According to SevenNet-l3i5 (machine-learned potential), InGaAl4N3P3 (Cm) (-3% uniaxial strain along [100]) has a lowest zone-centre optic mode frequency (negative when imaginary) of 78.77 cm-1.
At the PBEsol level, GaAlMg2As2O2 (Pc, #7) (remark: doubtful) shows a total (electronic + ionic) dielectric constant of 13.7.
At the r2SCAN level, AlInZnS4 (I-4, #82) (+1.5% isotropic strain within the (100) plane) shows a lowest zone-centre optic mode frequency (negative when imaginary) of 90.48 cm-1, an orientationally averaged electronic relative permittivity εr,∞ of 5.070 and a static refractive index n(0) averaged over directions of 2.252.
At the PBEsol level, GaIn3S3Se3 (R3, #146) (-2% isotropic strain within the (0001) plane) shows a volume of 22.1 Å3/atom.
According to PBEsol+D3(BJ), CdHgSe2 (P4/mmm) has a volume of 21.8 Å3/atom.
According to PET-OMAD-S (machine-learned potential), YPd4CuGa2 (P4/mmm) has a ΔEf of -0.63 eV/atom.
According to EV93, AlZnMgCuTe4 (I-4, #82) has an orientationally averaged electronic relative permittivity εr,∞ of 7.473 and a static refractive index n(0) averaged over directions of 2.734.
According to OFR2, BaSrPt2Ge6 (Amm2) has a near-Fermi-level density of states (DOS, window half-width ≈ 0.4 eV) of 0.328 states/eV per atom.
At the M06-SX level, chalcopyrite magnesium silicon phosphide (+2% uniaxial deformation along [100]) shows a computed electronic band gap of 1.91 eV. In experiments on unstrained MgSiP2 (chalcopyrite, I-42d), the band gap is 2.34 eV (UV-vis-NIR transmittance).
At the mBEEF level, Mg2TaPt3 (P4/mmm) shows a volume of 15.2 Å3/atom.
At the LDA level, B35 iron germanide (+1.5% isotropic strain within the (10-10) plane) shows a near-Fermi-level density of states (DOS, window half-width ≈ 0.2 eV) of 0.913 states/eV per atom, a spin polarization near the Fermi level of -12.71 % and a largest local magnetic moment (spin contribution) of 1.874 Bohr magnetons. Experimentally, unstrained FeGe (P6/mmm) has an ordered moment of 1.6 μB (single crystal, for Fe, 4.2 K, single-crystal neutron diffraction).
According to HSE12, gray antimony (Sb) (+0.5% isotropic strain within the (11-20) plane) has a computed electronic band gap of 0.00 eV. Experiment gives unstrained Sb (amorphous) a band gap of 0.1 eV.
At the HSE06 level, BiSbV2O8 (P2, #3) shows an effective mass of electrons of 1.09 m_e.
At the HSE06 level, Cd2Cs2SSe2 (C2/m, #12) (+2% isotropic strain within the (100) plane) shows a computed direct band gap of 2.281 eV, an elastic strain energy of 3.081 meV/atom and an average in-plane stress (σxx + σyy)/2 (tensile > 0) of 0.690 GPa.
At the HSE06 level, BeMgSbH (P3m1, #156) shows a near-Fermi-level density of states (DOS, window half-width ≈ 0.2 eV) of 0.096 states/eV per atom.
According to LDA, B6C (R-3m, #166) has a near-Fermi-level density of states (DOS, window half-width ≈ 0.4 eV) of 0.162 states/eV per atom.
According to HSE06, barium metavanadate (C2/m, #12) (remark: without LO-TO splitting) has a highest Γ-point phonon frequency of 1038 cm-1.
According to PBEsol, LiRbBr2 (Immm, #71) (-1.5% uniaxial deformation along [100]) has an elastic strain energy of 0.499 meV/atom and a uniaxial normal stress (compression negative) of -0.350 GPa.
According to PBEsol, Sn2CuAuPd (P3m1, #156) has a bulk modulus B of 110 GPa.
According to HSE06, KCaIrH6 (F-43m) has a VRH Poisson's ratio of 0.276, a longitudinal sound speed in the polycrystalline material of 4.002 km s⁻¹, a polycrystalline transverse sound velocity of 2.228 km s⁻¹ and a θD from elastic constants of 323.4 K.
According to PBEsol, Zn2Zr3Sc2 (R3m, #160) has an isotropic shear modulus μ (Hill approximation) of 41.30 GPa, an E_VRH of 107.2 GPa, an elastic stiffness coefficient c11 of 158.1 GPa, an elastic stiffness coefficient c12 of 57.36 GPa, an elastic stiffness coefficient c13 of 48.87 GPa and an elastic stiffness coefficient c33 of 168.1 GPa.
At the HSE06 level, CuCaSi3 (I4mm, #107) shows a computed electronic band gap of 0.00 eV.
At the r2SCAN level, cubic AlLiK2H6 (+1.6% isotropic strain within the (001) plane) shows a mass density of 1.638 g/cm^3, a mean distance to the closest neighbouring atom of 2.003 Å, a minimum first-shell coordination distance d_min of Li of 2.064 Å, a first-shell Li bond distance (max.) of 2.170 Å and a relative change in the (001) interplanar spacing of -1.282 %. In experiments on unstrained AlLiK2H6 (R-3m), the density is 1.571 g/cm³.
According to HSE06, ZnPtSc (Cmcm, #63) has a near-Fermi-level density of states (DOS, window half-width ≈ 0.2 eV) of 0.392 states/eV per atom.
At the PBEsol level, ZnFr2F5 (P4/mmm, #123) shows a bulk modulus B of 23 GPa.
According to revM11, CaMgPO4F (C2/c) (+1.12% shear strain between [100] and [010]) has a computed direct band gap of 13.54 eV.
At the HSE06 level, Zn3Cd2S2Te3 (R3m, #160) shows a computed direct band gap of 0.953 eV.
According to HSE06, Al4Ru5W (P4/mmm, #123) has a near-Fermi-level density of states (DOS, window half-width ≈ 0.2 eV) of 0.390 states/eV per atom, an isotropic shear modulus μ (Hill approximation) of 125.4 GPa, an E_VRH of 318.8 GPa, an elastic stiffness coefficient c11 of 376.9 GPa, an elastic stiffness coefficient c12 of 141.5 GPa and an elastic stiffness coefficient c13 of 163.4 GPa.
According to PBEsol, BiBa (P-6m2, #187) has a lowest zone-centre optic mode frequency (negative when imaginary) of 56.63 cm-1.
According to mBEEF, YLaCd4 (F-43m, #216) (using the Mg4LaY cell parameters) has a near-Fermi-level density of states (DOS, window half-width ≈ 0.2 eV) of 0.740 states/eV per atom.
According to PBEsol, TiZrHfBa3O9 (P3m1, #156) (remark: without LO-TO splitting) has a highest Γ-point phonon frequency of 787 cm-1.
According to SCAN+rVV10, Al3GaAs4 (P2/m, #10) has a volume of 18.2 Å3/atom.